Simulation summary

Calculations on SrCa5Te6 (C2/m) with DD-r2SCANH yield a computed direct gap E_g,dir of 3.490 eV.
With GW (G0W0@PBEsol), we obtain for MgHg₂Pb₂Se₅ (I-4m2) a computed direct gap E_g,dir of 1.297 eV.
In experiments on RbF (Fm-3m), the band gap is 10.3 eV. Calculations on B1 rubidium fluoride with LDA (VWN) yield a computed direct gap E_g,dir of 5.529 eV.
Calculations on InGaPAs (Pmm2) (+1.6% biaxial strain in the (001) plane) with HSE06 yield a computed direct gap E_g,dir of 1.058 eV, an E_strained − E_unstrained of 4.020 meV/atom and a mean in-plane stress σ_∥ (positive = tensile) of 1.652 GPa.
Calculations on C₁₈H₁₀Cl₂O₂Te₂ (P-1) with HSE06+D3 yield a computed direct gap E_g,dir of 1.575 eV.
With r2SCAN+D3(BJ), we obtain for C14H24Sn2 (C2/m) a computed direct gap E_g,dir of 4.840 eV.
Calculations on ZrSiO4 (I41/amd) (+1% biaxial strain in the (110) plane) with GLLB-SC yield a computed direct gap E_g,dir of 8.391 eV.
Calculations on In₃GaSb₄ (I-42m) (-2% uniaxial strain parallel to [110]) with HSEsol yield a computed direct gap E_g,dir of 0.172 eV.
Calculations on C₈H₆N₂O₂S₄ (P-1) (1 GPa) with HISS yield a computed direct gap E_g,dir of 2.191 eV and a hole conductivity effective mass (directional harmonic mean) of 0.713 m0.
Calculations on RaNiCl₆ (R-3m) (with the lattice vectors of RaPdCl₆) with r2SCANh yield a computed direct gap E_g,dir of 1.030 eV.
With WC, we obtain for Li₂MgGeTe₄ (I-4) a computed direct gap E_g,dir of 1.243 eV.
With HSE06, we obtain for AgZnPS₂O₂ (C2) a computed direct gap E_g,dir of 4.218 eV and a hole conductivity effective mass (directional harmonic mean) of 0.950 m0.